Calculated properties

According to DFT-r2SCAN, BiO₂SbSe (space group Cmmm, no. 65) ((001) in-plane biaxial strain of -1.5%) has an elastic strain energy of 5.144 meV per atom and an average in-plane normal stress (+ tensile, − compressive) of -2.977 GPa.

At the DFT-HSE06 level, NSnY₂ (space group P6₃/mmc, no. 194) (remark: doubtful: it includes the strain energy of another functional's geometry) shows an E_form of -1.3 eV atom⁻¹.

Experiment gives Mg2Ni (P6222) a volume of 17.25 Å³/atom (diffraction). According to DFT-r2SCAN, hexagonal Mg₂Ni has a mean atomic volume of 17 Å^3/atom.

At the DFT-HSE06 level, Y2ScGaN4 (space group Pmmm) shows an energy relative to the Pmm2 ordering of 71.70 meV per atom.

According to DFT-PBEsol, Fe4Pt3Ni2 (space group C2/m) has an average distance from the Ni site to its 12 nearest neighbors of 2.603 Å.

At the r2SCAN+rVV10 level, WMoAs2Br2 (space group P3m1) (+2% biaxial strain in the (0001) plane) shows a CBM effective mass of 0.59 m_e.

When unstrained O2Si (P42/mnm) is measured, the optical gap is 8.75 eV (single crystal, 290 K, optical absorption threshold). At the DFT-HSE06 level, O₂Si (space group I4₁/amd, no. 141) (-1% strain applied along the [100] axis) shows a calculated smallest direct gap of 7.496 eV.

At the DFT-r2SCAN level, Ge₅SiY₆ (space group C2, no. 5) (with the lattice vectors of Zr₆SiGe₅) shows a nearest-neighbor distance averaged over all atoms of 2.643 Å and an average distance from the Y site to its 7 nearest neighbors of 2.833 Å.

At the B1WC level, MgCuGaTe3 (space group Cm) (on the lattice of MgCuInTe3) shows a calculated energy gap of 1.1 eV.

According to DFT-HSE06, Nb3Mn2Ag (space group P4/mmm) has an E_form of 0.5 eV atom⁻¹.

At the AK13 level, Cs₂SSn₂Te₂ (space group C2/m, no. 12) shows a hole effective mass mh* harmonically averaged over directions of 0.227 m_e.

According to DFT-HSE06, InO₃Sb (space group Pnma, no. 62) (strained +1.2% in shear between [010] and [001]) has a calculated smallest direct gap of 3.038 eV, an elastic strain energy of 0.504 meV per atom and a shear stress of 0.993 GPa.

According to PET-MAD-S 1.6 (machine-learned potential), ordered Fr₂MgTe₀.₅Se₁.₅ (space group Cm, no. 8) (remark: without LO-TO splitting) has an ω_max(Γ) of 314 1/cm.

According to BLYP, CoCuRhTi (space group Pmmm, no. 47) has a density of states within about 0.2 eV of the Fermi energy of 0.772 states/eV per atom, a mean magnitude of the group velocity on the Fermi surface of 2.519 10⁵ m/s, a spin polarisation near the Fermi level of -67.43 % and a largest single-site spin moment (m_max) of 0.668 μB.

According to rVV10, MoSe₂Te₂Zr (space group P2/m, no. 10) (remark: without LO-TO splitting) has an ω_max(Γ) of 247 1/cm.

At the DFT-PBEsol level, FeNi₄Zn₃ (space group P4/mmm, no. 123) ((001) in-plane biaxial strain of +2%) shows a unit cell dimension a of 2.653 Å, a lattice constant c of 12.98 Å, a crystal density of 8.841 g/cc, a nearest-neighbor distance averaged over all atoms of 2.472 Å, a shortest Ni–neighbor distance in the first coordination shell of 2.450 Å and a longest center-to-vertex distance in the Ni coordination polyhedron of 2.653 Å.